WO3 in P-421m, -2.25% biaxial strain in the (100) plane, other dimensions held
functional: HSE06
theoretical band gap: 2.51 eV
experiment: unstrained WO3 (phase not stated): band gap = 2.8 eV (orthorhombic)

TiTa2N in P4/nmm
functional: LDA
theoretical band gap: 0.00 eV

ilmenite-type ZnMnO3
functional: HSE06
theoretical band gap: 3.45 eV

Cu5Ga in Cmmm
functional: HSE06
theoretical band gap: 0.00 eV

BiPTe2Br2 in Pm
functional: r2SCAN+D3(BJ)
theoretical band gap: 0.61 eV

RbZn5 in P6/mmm
functional: HSE06
theoretical band gap: 0.00 eV

RbSnInBr4Cl2 in C2
functional: evGW0@r2SCAN
theoretical band gap: 4.30 eV

BaS3 in Aea2, +2.4% uniaxial strain along [010]
functional: DD-PBE0+SOC
theoretical band gap: 2.66 eV
experiment: BaS3 (P-421m): band gap = 2.51 eV (nanostructure, diffuse reflectance)